Computed values

Compound	Space group	Case	Theory	Remark	Result	measured
cubic perovskite SnCaO3	-	-	DFT-PBE	-	volume per atom 13.4 Å3/atom	volume = 12.28 Å³/atom (diffraction)
VCl	Fm-3m	-	HSEsol	not the ground state	maximum local spin moment 3.247 μ_B	-
ordered Si0.5Ge0.125Sn0.375	P2	-	DFT (LDA)	-	electronic density of states near the Fermi level (within about 0.2 eV) 0.032 states/eV per atom	-
Co3Cu	C2/m	-	DFT-PBEsol	-	electronic density of states near the Fermi level (within about 0.2 eV) 1.051 states/eV per atom; mean carrier speed at the Fermi energy 2.735 10⁵ m/s; spin polarisation near the Fermi level -69.16 %; maximum local spin moment 1.656 μ_B	-
AlGa6As7	R3m	+3% [1-100] uniaxial strain	DFT-PBEsol	-	directionally averaged hole effective mass (harmonic mean) 0.062 m_0; E_strain 6.762 meV atom⁻¹; uniaxial stress (+ tensile, − compressive) 3.254 GPa	-
AlGaInP3	P3m1	+1.5% biaxial strain parallel to (11-20)	PET-OMAD-S (machine-learned potential)	-	E_strain 4.445 meV atom⁻¹; avg. in-plane stress (+ = tension) 2.160 GPa	-
fcc Cu	-	-	DFT-PBE	-	bulk modulus B 138 GPa	bulk modulus = 137 GPa
ZnNiLa2O6	R-3	+3% [0001] uniaxial strain	DFT (LDA)	-	E_strain 6.722 meV atom⁻¹; uniaxial stress (+ tensile, − compressive) 6.349 GPa	-
ordered Cd0.5Zn0.5Se	R3m	under biaxial strain of +2% in the (0001) plane, other dimensions fixed	vdW-DF-cx	-	lowest zone-centre optic mode frequency (negative when imaginary) 45.02 cm⁻¹	-
TaNa2AsO6	R-3	-	MACE-MPA-0 (machine-learned potential)	-	volume per atom 11.1 Å3/atom	-
MgCdZn2O4	Cm	+2% biaxial strain in the (001) plane, other dimensions held	DFT-PBE	-	average nearest-neighbor distance 2.046 Å; shortest Cd nearest-neighbour distance 2.194 Å; maximum distance from Cd to its first-shell neighbors 2.230 Å	-
ordered ZrS1.5Se0.5	-	nanosheet	hybrid DFT (HSE06)	-	VBM depth below vacuum 7.31 eV	-
PdPtCoFe9	Pm	-	DFT-PBEsol	-	formation energy 0.02 eV per atom	-
Ni3PtGe4	P4/mmm	P = 5 GPa	DFT-PBEsol	-	electronic density of states near the Fermi level (within about 0.2 eV) 0.503 states/eV per atom	-
ZrPdSe4	P2/m	+2.4% uniaxial strain along [001], other dimensions held	DFT (LDA)	-	electronic density of states near the Fermi level (within about 0.2 eV) 0.304 states/eV per atom; E_strain 3.165 meV atom⁻¹; uniaxial stress (+ tensile, − compressive) 1.864 GPa	-
W3ZrHf4C8	Cm	-2.4% biaxial strain parallel to (001)	DFT-PBEsol	-	volume per atom 11.1 Å3/atom	-
ThSbTe	P4/nmm	-	r2SCAN+rVV10	-	electronic density of states near the Fermi level (within about 0.2 eV) 0.404 states/eV per atom	-
Sc2GeSiO7	Cm	-	hybrid DFT (HSE06)	-	calculated band gap 6.54 eV	-
ordered W0.25Mo0.75S2	-	nanosheet	HSE06@PBE	-	VBM depth below vacuum 6.06 eV	-
BiLiO3	C2/m	-	DFT-PBEsol	-	minimum distance from Bi to any other atom 2.120 Å	-
Bi3TeSe2	P-3m1	-	GFN1-xTB (tight binding)	-	elastic stiffness constant C44 31.29 GPa	-
As2Te2Se	-	nanosheet	PBE+D4	-	calculated min. direct gap 1.188 eV	-
ordered AlP0.25As0.25Sb0.5	Cm	-	DFT-PBEsol	-	shortest As nearest-neighbour distance 2.461 Å; maximum distance from As to its first-shell neighbors 2.545 Å	-
Cu2InAlO4	P312	-	PBE+D3	doubtful: it includes the strain energy of another functional's geometry	formation energy -1.57 eV per atom	-